Simulation summary

Task: estimate the r²SCAN result for LaPd3H (Pm-3m).
Answer: magnetization M 0.00 μ_B/atom

Q: What does an optimally tuned hybrid (PBE-based, with a spin-orbit correction) give for the lithium indium hydride LiInH4 (I4_1/a, tetragonal)?
A: The excess of the minimum direct energy gap over Eg as predicted by the optimally tuned hybrid is 0.04 eV.

Task: estimate the DFT-LDA result for Y2ZrO5 (P-1).
Answer: formation enthalpy -3.89 eV atom⁻¹

Q: What does r²SCAN give for α-lithium magnesium nitride (F-43m, cubic)?
A: The magnetization M is 0.00 μ_B/atom.

Task: estimate the PBEsol, quasi-harmonic to first order result for Si8BAs (P1, triclinic).
Answer: direction-averaged linear CTE at room temperature from PBEsol 3.0 ppm/°C, linear thermal expansivity α averaged from 300 K to 1000 K using the PBEsol functional 4.2 ppm/°C, GGA-PBEsol mean Grüneisen coefficient at room temperature 0.50 and PBEsol thermal pressure coefficient at room temperature 0.87 MPa/K

Q: What does HSE give for Li(H2Se)(SeH) (C2/m)?
A: The computed band gap Eg is 4.21 eV.

Q: What does r²SCAN+rVV10 give for the potassium barium tantalum sulfide KBa4Ta3S12 (P1, triclinic)?
A: The magnetization M is 0.00 μ_B/atom.

Task: estimate the r²SCAN result for Cu6Sb (P4/mmm).
Answer: volume per atom 13.9 Å³/atom

Task: estimate the r²SCAN result for the chromium iron boride Cr2Fe3B4 (Immm, orthorhombic).
Answer: magnetization M 1.09 μ_B/atom

Task: estimate the HSE result for Al3Li5Si2P2 (P-4m2, tetragonal).
Answer: computed band gap Eg 1.03 eV

Task: estimate the derived from harmonic phonons (r²SCAN+U, with PBEsol+U's Born charges) result for orthorhombic perovskite scandium chromite.
Answer: r2SCAN+U lattice heat capacity per unit volume at 298 K in the harmonic approximation 3.04 MJ/(m³·K)

Task: estimate the r²SCAN+rVV10 result for the cesium silver iodide Cs2Ag3I7 (Pm, monoclinic).
Answer: volume per atom 40.5 Å³/atom

Q: What does r²SCAN give for the magnesium cadmium oxide MgCdO2 (R-3m, rhombohedral)?
A: The mh* along the heaviest direction is 2.10 m_0, the energy separation between the highest and second-highest valence bands at the VBM k-point is 1.23 eV, the closest approach in energy of the next band to the lowest conduction band in the vicinity of the CBM is 4.69 eV and the minimum splitting between the top two valence bands near the VBM is 0.00 eV.

Task: estimate the r²SCAN result for FePS (P2_1/c, monoclinic).
Answer: mass density 4.98 g/cm³, decomposition energy (negative if stable) 94 meV/atom and cohesive energy (E_coh) 4.07 eV atom⁻¹
As measured, it has a density of 4.84 g/cm³ (arsenopyrite type, 298 K, X-ray density).

Task: estimate the r²SCAN+rVV10 result for titanium oxyfluoride (Cmcm, orthorhombic).
Answer: maximum zone-center phonon frequency without the nonanalytic correction 771 cm⁻¹, position of the strongest Raman peak between 120 and 400 cm⁻¹ 274 cm⁻¹, dS/dΩ of the strongest Raman line within 120–400 cm⁻¹ 677.2 10⁻⁹ per cm and steradian, differential Raman cross-section per unit volume summed over all non-LO lines between 120 and 400 cm⁻¹ 977.5 10⁻⁹ per cm and steradian and integrated intensity of the strongest Raman peak between 120 and 400 cm⁻¹ relative to the whole spectrum 21 %

Task: estimate the HSE result for BiB3O6 (C2).
Answer: optical dielectric constant 2.50, lowest zone-center optical phonon frequency 20 cm⁻¹ and maximum zone-center phonon frequency with LO-TO splitting 1538 cm⁻¹
When BiB3O6 (monoclinic, C2) is measured, the electronic permittivity is 2.9 (single crystal, along b, 300 K, polarized IR reflectivity).

Q: What does G0W0 with spin-orbit coupling give for HgBaOTe (Cmc2_1, orthorhombic)?
A: The computed band gap Eg is 1.62 eV.

Task: estimate the r²SCAN result for ScNbN2 (R3m).
Answer: formation enthalpy -1.77 eV atom⁻¹

Task: estimate the r²SCAN+rVV10 with independent particles and HSE06's gap result for double perovskite CuCs2SbCl6.
Answer: high-frequency dielectric constant ε∞ in the independent-particle approximation 5.04, spread in the absorption edge across light polarizations 0.00 eV and optical absorption coefficient α at 589 nm 0.00 per μm

Task: estimate the GGA-PBEsol result for SrMgBiH (R-3m).
Answer: magnetization M 0.00 μ_B/atom

Q: What does r²SCAN+rVV10 give for the potassium zinc oxide K2ZnO2 (Ibam, orthorhombic)?
A: The mass density is 3.56 g/cm³, the decomposition energy (negative if stable) is -19 meV/atom and the cohesive energy (E_coh) is 3.37 eV atom⁻¹.
In the lab, it shows a density of 3.36 g/cm³ (single crystal, directly measured, not X-ray).

Task: estimate the HSE result for NaOH·H2O (Cc, monoclinic).
Answer: computed band gap Eg 5.93 eV

Q: What does r²SCAN give for Mg2Ir5GaB2 (P4/mbm)?
A: The formation enthalpy is -0.58 eV atom⁻¹.

Task: estimate the Boltzmann equation in r²SCAN+rVV10 result for TaOI2 (Pmmn, orthorhombic) (temperature: 300).
Answer: Tr(κL)/3 at room temperature from DFT (r2SCAN) and the Boltzmann transport equation 11.05 W/mK, mean fractional phonon linewidth ⟨Γ/ω⟩ at room temperature from vdW-corrected r²SCAN 1.0 % and off-diagonal fraction κOD/κL at room temperature (BTE, r2SCAN) 1 %

Q: What does GGA-PBEsol give for TbFe2B2 (I4/mmm) (remark: 4f moments left out)?
A: The largest atom-resolved magnetic moment is 0.64 μB, the magnetization is 0.00 T, the magnitude of the spin polarization at the Fermi level is 0.0 % and the E(lowest non-FM order) − E(FM) is -6 meV per magnetic atom.

Task: estimate the r²SCAN+D4, averaged at 300 K result for Ga3Cu3Se4Br4 (I222, orthorhombic).
Answer: direction-averaged hole mass 1.71 m_0

Task: estimate the r²SCAN+D4 result for γ′-gallium selenide.
Answer: minimum splitting between the top two valence bands near the VBM 1.29 eV, mh* along the lightest direction 0.15 m_0, mh* along the heaviest direction 1.56 m_0, energy separation between the highest and second-highest valence bands at the VBM k-point 1.38 eV, energy separation between the CBM and the opposite-spin conduction band edge 0.00 eV and abs(Ev↑ − Ev↓) 0.00 eV
In the lab, GaSe (phase not stated) shows a hole mass of 0.5 m_e (density-of-states, approximate value, p-type, Hall constant).

Q: What does r²SCAN give for the barium magnesium antimonide BaMg2Sb2 (I4/mmm, tetragonal) (remark: without LO-TO splitting)?
A: The top zone-centre optical mode is 269 cm⁻¹.

Q: What does r²SCAN give for TiTeSe (P-3m1, trigonal)?
A: The volume per atom is 25.7 Å³/atom.

Q: What does r²SCAN+rVV10 give for CsSnIBr2 (P4/mbm)?
A: The formation enthalpy is -1.25 eV atom⁻¹.

Task: estimate the r²SCAN result for the Th-Au compound ThAu3 (P6_3/mmc, hexagonal).
Answer: minimum eigenvalue of the electron-phonon resistivity tensor ρe-ph at room temperature 32.78 uOhm cm

Q: What does r²SCAN give for Sr4LiB3N6 (Im-3m, cubic)?
A: The mass density is 3.81 g/cm³, the decomposition energy (negative if stable) is -39 meV/atom and the cohesive energy (E_coh) is 5.28 eV atom⁻¹.
In experiments on it, the density is 3.797 g/cm³ (cubic, X-ray density).